Simulation summary

formula  symmetry  expt.  theory  volume [Å³ per atom]
AuI  P42/ncm  volume = 32.48 Å³/atom (diffraction)  r²SCAN  34.6